{"formula": "InGaN2", "sg": "R-3m", "case": "at 3 GPa", "xc": "PET-MAD-S 1.6 (machine-learned potential)", "cell volume per atom [Å³ per atom]": 10.8}
{"formula": "magnesium hydride (MgH2)", "sg": "Pnma, no. 62", "measured": "MgH2 (P42/mnm): density 1.45 g/cm³", "xc": "DFT-r2SCAN", "density ρ [g/cc]": 1.804, "average nearest-neighbor distance [Å]": 1.978, "length of lattice vector a [Å]": 5.225, "b-axis lattice constant [Å]": 3.108, "length of lattice vector c [Å]": 5.967, "⟨d_NN⟩ (Mg site, 9-fold coordination) [Å]": 2.117}
{"formula": "LaScSi", "sg": "P4/nmm", "xc": "DFT-HSE06", "DOS within ~0.2 eV of E_F [states/eV per atom]": 1.026}
{"formula": "VCo2Al", "sg": "Fm-3m", "measured": "saturation moment per atom 0.412 μB (L2_1/B2, partial B2 disorder)", "xc": "AM05", "magnetization M [μB per atom]": 0.50}
{"formula": "1T-palladium diselenide", "sg": "P-3m1, no. 164", "case": "+2% uniaxial strain along [0001]", "measured": "unstrained PdSe2 (distorted pyrite-type orthorhombic, Pbca): density 6.77 g/cm³", "xc": "DFT-r2SCAN", "length of lattice vector a [Å]": 3.747, "length of lattice vector c [Å]": 5.130, "density ρ [g/cc]": 7.036, "average nearest-neighbor distance [Å]": 2.526, "minimum distance from Pd to its nearest neighbors [Å]": 2.526, "longest center-to-vertex distance in the Pd coordination polyhedron [Å]": 2.526}
{"formula": "Ba2PdSe", "sg": "R-3m, no. 166", "xc": "WC", "calculated minimum direct band gap [eV]": 0.841}
{"formula": "Sr2NiCuSb2", "sg": "P-6m2", "xc": "r²SCAN+rVV10", "DOS within ~0.2 eV of E_F [states/eV per atom]": 0.546}
{"formula": "MgGa2S4", "sg": "P-42m", "xc": "PBEsol+D3", "elastic stiffness c33 [GPa]": 64.05, "elastic stiffness c44 [GPa]": 29.26, "ν_VRH": 0.298, "longitudinal sound velocity v_l (polycrystalline) [km s⁻¹]": 5.049, "polycrystalline transverse sound velocity [km s⁻¹]": 2.707, "Debye temperature from elastic wave velocities [K]": 325.4}
{"formula": "YLuF2Cl4", "sg": "C2, no. 5", "xc": "DFT-r2SCAN", "cell volume per atom [Å³ per atom]": 20.0}
{"formula": "Si3C", "sg": "P-3m1, no. 164", "xc": "DFT (LDA)", "lowest Γ-point phonon frequency excluding acoustic modes (imaginary reported as negative) [cm^-1]": 97.07}
{"formula": "BaSbO3", "sg": "R3, no. 146", "measured": "BaSbO3 (breathing-distorted cubic perovskite, Fm-3m): highest zone-centre phonon 672 cm⁻¹ (powder, Raman scattering)", "xc": "DFT-r2SCAN", "remark": "without LO-TO splitting", "maximum zone-center phonon frequency (no LO-TO splitting) [cm^-1]": 676}
{"formula": "CsKAuBi", "sg": "Ama2, no. 40", "xc": "DFT-PBEsol", "shear modulus (VRH average) [GPa]": 5.16, "Hill-averaged Young's modulus [GPa]": 13.83, "highest zone-center phonon frequency of the computed cell [cm^-1]": 150.8, "mixing enthalpy with respect to Cmcm Cs2AuBi and Cmcm K2AuBi [meV/atom]": 13.05, "ν_VRH": 0.340, "longitudinal sound velocity v_l (polycrystalline) [km s⁻¹]": 1.854}
{"formula": "Ra3Sr3S5O", "sg": "Cm, no. 8", "xc": "DFT-PBEsol", "remark": "doubtful", "electron effective mass [m_e]": 0.45}
{"formula": "InAlPAs", "sg": "R3m, no. 160", "case": "+2% biaxial strain in the (0001) plane", "xc": "DFT-PBEsol", "strain energy [meV/atom]": 8.376, "mean in-plane normal stress in the tension-positive convention [GPa]": 2.781}
{"formula": "AlB2-type yttrium disilicide", "case": "+1.6% uniaxial strain along [0001], other dimensions held", "measured": "unstrained YSi2 (phase not stated): band gap 0 eV (metallic, no gap)", "xc": "SOGGA", "calculated E_gap [eV]": 0.00}
{"formula": "Ca3BN3", "sg": "P4/mmm", "xc": "DFT-HSE06", "remark": "without LO-TO splitting", "maximum zone-center phonon frequency (no LO-TO splitting) [cm^-1]": 1743}